Simulation summary

Crystal; Symmetry; Case; Functional; Remark; Result; lab value
Mg10CdPb; P-62m; -; LAK; -; density of states within about 0.4 eV of the Fermi level 0.354 states/eV per atom; -
NbWSe4; P-3m1; -0.8% biaxial strain in the (0001) plane; r2SCAN+D3(BJ); -; "density of states within about 0.4 eV of the Fermi level 0.377 states/eV per atom; energy relative to the unstrained cell 1.985 meV/atom; mean in-plane stress, positive in tension -1.805 GPa"; -
LiFeNbO4; Imma; spins alternating (110) planes; LDA; -; "density of states within about 0.4 eV of the Fermi level 0.492 states/eV per atom; largest spin moment on one atom 3.565 μB"; -
ZrTi4V2N7; R3m; +2% biaxial strain in the (0001) plane; GGA-PBE; -; "density of states within about 0.4 eV of the Fermi level 0.575 states/eV per atom; mean in-plane stress, positive in tension 9.165 GPa"; -
CrFeGa2; P4/mmm; +2.4% uniaxial strain along [110]; optB86b-vdW; -; "density of states within about 0.4 eV of the Fermi level 0.799 states/eV per atom; largest spin moment on one atom 2.979 μB"; -
TaW3S8; Cm; +2% biaxial strain in the (100) plane, other dimensions held; GFN1-xTB (tight binding); -; "density of states within about 0.4 eV of the Fermi level 0.348 states/eV per atom; energy relative to the unstrained cell 9.278 meV/atom; mean in-plane stress, positive in tension 4.204 GPa"; -
Fe₂PtPdNi₈; Pm; under uniaxial strain of -4.5% in the [001] direction; GGA-PBE; -; "density of states within about 0.4 eV of the Fermi level 1.091 states/eV per atom; spin polarisation near the Fermi level -55.10 %; largest spin moment on one atom 2.939 μB; energy relative to the unstrained cell 13.39 meV/atom; uniaxial stress, positive in tension -7.438 GPa"; -
SbBP2; P3m1; -; rSCAN; -; density of states within about 0.4 eV of the Fermi level 0.249 states/eV per atom; -
HfNbVIrO₈; Pmmm; -; GGA-PBE; -; "density of states within about 0.4 eV of the Fermi level 0.433 states/eV per atom; spin polarisation near the Fermi level 47.16 %; largest spin moment on one atom 1.261 μB"; -
Al3V3N8; P-6; +1.6% uniaxial strain along [1-100], other dimensions held; GGA-PBEsol; doubtful; density of states within about 0.4 eV of the Fermi level 0.167 states/eV per atom; -
CoNi3Si8; C2/m; +1.5% biaxial strain in the (010) plane, other dimensions held; GGA-PBE; -; "density of states within about 0.4 eV of the Fermi level 0.238 states/eV per atom; energy relative to the unstrained cell 6.303 meV/atom; mean in-plane stress, positive in tension 4.901 GPa"; -
Y166 (YMn₆Sn₆); P6/mmm; under uniaxial strain of +2.4% in the [0001] direction; GGA-PBE; -; "density of states within about 0.4 eV of the Fermi level 0.603 states/eV per atom; spin polarisation near the Fermi level -18.52 %; largest spin moment on one atom 2.420 μB; energy relative to the unstrained cell 6.384 meV/atom; uniaxial stress, positive in tension 4.639 GPa"; unstrained YMn6Sn6 (P6/mmm): ordered moment = 2.26 μB (single crystal, for Mn, 3 K, saturation magnetization per Mn)
NbMo₃S₈; Pmm2; shear strain of +4.5% between the [100] and [001] directions; MS2; -; density of states within about 0.4 eV of the Fermi level 0.228 states/eV per atom; -
LaYRh₆Sn₄; P6/mmm; -; LDA; doubtful; density of states within about 0.4 eV of the Fermi level 0.383 states/eV per atom; -
Ru₃PtNi₃Ge₄; P3m1; -0.75% isotropic strain within the (0001) plane; GGA-PBE; -; density of states within about 0.4 eV of the Fermi level 0.710 states/eV per atom; -
PdCrO₂; C2/m; under uniaxial strain of -1.5% in the [010] direction; LDA; doubtful: the average over energy may be far from the value at the Fermi level itself, and can even change the other way; density of states within about 0.4 eV of the Fermi level 0.418 states/eV per atom; -